DFT results

Task: estimate the hybrid DFT (HSE06) result for PtS in P42/m (-2% biaxial strain in the (100) plane).
Answer: calculated band gap Eg 1.18 eV
Experiment gives unstrained PtS (P42/mmc) an optical gap of 1.4 eV (at an unstated temperature, by diffuse reflectance).

Q: What does PET-OMat-S (machine-learned potential) give for YLuFe2CGe2 in Cm?
A: The formation enthalpy is -0.62 eV/atom.

Q: What does rev-vdW-DF2 give for Hf2ZrSe4Te2 in Cm (at 8 GPa)?
A: The atomic volume is 22.7 Å3/atom.

Task: estimate the DFT (PBEsol) result for the nickel copper selenide Ni2CuSe6 in C2/m (uniaxial strain ∥ [010]: +1%) (remark: doubtful: the k-mesh, or the interpolation on it, may be too coarse).
Answer: E(ε) − E(0) 0.573 meV/atom and uniaxial stress (+ tensile, − compressive) 1.007 GPa